Computed values

Task: estimate the r2SCAN+rVV10 result for the (10$\bar{1}$1) face of hexagonal scandium telluride ScTe (space group P6$_3$/mmc, #194).
Answer: surface energy 0.82 J/m²

Task: estimate the r2SCAN+U result for TiNiTeO6 (space group P-31c).
Answer: energy of a vacancy of O in a face 2.19 eV

Q: What does r²SCAN give for the (001) face of monoclinic nickel gallium sulfide Ni$_2$GaS$_3$ (space group Cc, #9)?
A: The surface energy is 0.57 J/m².

Task: estimate the the study of adsorption in HSE06 (starting from r2SCAN's structures) result for the (110) surface of ScZrN2 (space group P4/mmm).
Answer: adsorption energy of OH by HSE06 -1.28 eV

Task: estimate the r²SCAN result for the (11$\bar{2}$0) face of B4 MgSe (remark: on (11−20), next to Mg and Se).
Answer: barrier to splitting gaseous H2 in r2SCAN 1.887 eV, barrier to splitting adsorbed H2 in r2SCAN 2.01 eV, transition-state energy for splitting H2 in r2SCAN 1.89 eV and energy of H2's fragments side by side in r2SCAN 1.30 eV

Task: estimate the r2SCAN+rVV10 result for rhombohedral HgCdTeS (space group R3m, #160).
Answer: bulk modulus 50 GPa

Q: What does the study of a defect in HSE06 (in r2SCAN's lattice) give for a $\mathrm{Cu_{i}}$ center in hexagonal indium aluminum oxide InAlO$_3$ (space group P6$_3$/mmc, #194)?
A: The defect's deepest level by HSE06, from the nearer band edge is 1.33 eV.

Q: What does ensemble Monte Carlo (on r2SCAN's valleys corrected by HSE06) give for BaZrN2 (space group P4/nmm) (bands: hse06, direction: fastest, kelvin: 300, field: 100, length: 50) (remark: still rising where the simulation ends)?
A: The maximum drift velocity of electrons is 1.93 10⁷ cm/s.

Q: What does r²SCAN give for tetragonal palladium lead phosphide Pd$_5$PbP (space group P4/mmm, #123)?
A: The density is 11.34 g/cm³, the energy above competing phases is -3 meV/atom, the cohesive energy is 4.26 eV/atom and the states at Fermi level is 0.37 per eV per atom.

Q: What does r2SCAN+rVV10 give for Er2Mo2C3 (space group C2/m)?
A: The volume is 14.3 Å³ per atom.
Experimentally, Er2Mo2C3 (C2/m) has a volume of 14.35 Å³/atom (diffraction).

Task: estimate the r2SCANh result for Ca8MnGe7O24 (space group P-1).
Answer: volume 10.2 Å³ per atom

Q: What does HSE06 give for La3BeAlS7 (space group P63)?
A: The theoretical band gap is 3.01 eV.

Q: What does r²SCAN give for the (101) surface of Sr2Zn2In (space group C2/c)?
A: The surface energy is 0.67 J/m².

Task: estimate the r²SCAN result for the (10-11) surface of InHf4N3 (space group P63/mmc).
Answer: surface energy 1.98 J/m²

Task: estimate the vdW-DF-cx result for Ge3As2Te6 (space group R-3m).
Answer: density 6.41 g/cm³ and energy above competing phases 6 meV/atom
In experiments on Ge3As2Te6 (R-3m), the density is 6.29 g/cm³ (trigonal, X-ray density).

Task: estimate the r2SCAN+rVV10 result for SrV2O5 (space group Pmmn).
Answer: elongation of the equilibrium shape 1.15, flatness of the equilibrium shape 1.04, share of the equilibrium shape on its main form of face 36 %, mean surface energy of the equilibrium shape 1.05 J/m², formation energy of a 5 nm particle -2.841 eV per atom and sphericity of the equilibrium shape 0.91

Q: What does r2SCAN+rVV10 give for hexagonal bismuth nickel telluride BiNi$_2$Te$_2$ (space group P6$_3$/mmc, #194)?
A: The shear modulus is 25 GPa and the Young's modulus is 64 GPa.

Task: estimate the HSE06 result for Lu3Al5O12 (space group Ia-3d).
Answer: theoretical least direct gap 6.66 eV
Experiment gives Lu3Al5O12 (Ia-3d) a band gap of 7.0 eV (garnet).

Task: estimate the r2SCAN+rVV10 result for cubic intermetallic Pd$_2$HfIn (space group Fm$\bar{3}$m, #225).
Answer: energy of formation -0.75 eV per atom

Task: estimate the r²SCAN result for LaMoO4 (space group C2/c).
Answer: density 6.01 g/cm³, energy above competing phases 33 meV/atom and cohesive energy 6.37 eV/atom

Task: estimate the r²SCAN result for hexagonal strontium lead iodide Sr$_3$PbI$_8$ (space group P6$_3$mc, #186).
Answer: energy of formation -1.65 eV per atom

Task: estimate the HSE06 result for monoclinic PdSeO$_4$ (space group C2/c, #15).
Answer: theoretical least direct gap 3.47 eV and theoretical band gap with spin-orbit coupling 3.23 eV

Q: What does r2SCAN+rVV10 give for orthorhombic magnesium cadmium selenide Mg$_3$CdSe$_4$ (space group Pmn2$_1$, #31)?
A: The energy of formation is -1.27 eV per atom.

Task: estimate the r²SCAN result for tetragonal intermetallic ScZrSn (space group P4/nmm, #129).
Answer: density 6.13 g/cm³, energy above competing phases 72 meV/atom, cohesive energy 4.88 eV/atom and states at Fermi level 0.54 per eV per atom